First-principles data

| formula | symmetry | system | measured | functional | volume [Å³/atom] |
|---|---|---|---|---|---|
| GaAl3N4 | P3m1, trigonal | biaxial ε∥ = -1.5%, (0001) plane | - | PET-MAD-S 1.6 (machine-learned potential) | 10.4 |
| CoCuGeSi | Pmc21, orthorhombic | -2.4% strain applied along the [010] axis | - | PET-OMat-S (machine-learned potential) | 13.3 |
| SiO2 | I4/mmm, tetragonal | at a pressure of 12 GPa | SiO2 (P3121) at ambient pressure: volume 12.58 Å³/atom (diffraction) | rigid-ion Morse (force field) | 16.1 |
| TiCrC2 | R-3m, rhombohedral | biaxial ε∥ = -1.6%, (11-20) plane | - | PBEsol | 8.7 |
| NbMnP | Pnma, orthorhombic | - | - | MACE-MPA-0 (machine-learned potential) | 13.2 |
| AlSc3O6 | R3, rhombohedral | - | - | MACE-MPA-0 (machine-learned potential) | 11.1 |
| NiCr2O4 | Fd-3m | - | volume 10.24 Å³/atom (302 K, diffraction) | MACE-MPA-0 (machine-learned potential) | 10.7 |
| Ba3MnGaO6 | R-3c, rhombohedral | - | - | PBE+U | 15.5 |
| MgGeO3 | R32 | +1.6% biaxial strain in the (11-20) plane | unstrained MgGeO3 (C2/c): volume 10.88 Å³/atom (293 K, diffraction) | r2SCAN | 9.8 |
| half-Heusler TiPtSn | F-43m, cubic | biaxial ε∥ = -3%, (001) plane | unstrained TiPtSn (F-43m): volume 19.48 Å³/atom (diffraction) | CHGNet 0.3.0 (machine-learned potential) | 19.9 |
| HfSiO4 | Cmmm, orthorhombic | +0.75% strain applied along the [001] axis | unstrained HfSiO4 (I41/amd): volume 10.73 Å³/atom (diffraction) | PET-OMat-S (machine-learned potential) | 10.4 |
| InSbTe3 | Immm | at 4 GPa | - | PBE | 29.6 |
| Na4PNCl2 | P3m1, trigonal | - | - | PBE | 21.5 |
| bcc Nb | - | - | volume 18.07 Å³/atom (diffraction) | SevenNet-0 (machine-learned potential) | 18.3 |
| TaIrTe4 | Pmn21 | - | - | PBE+D3(BJ) | 25.3 |
| hexagonal LiZnSb | P63mc | - | - | r²SCAN+rVV10 | 20.0 |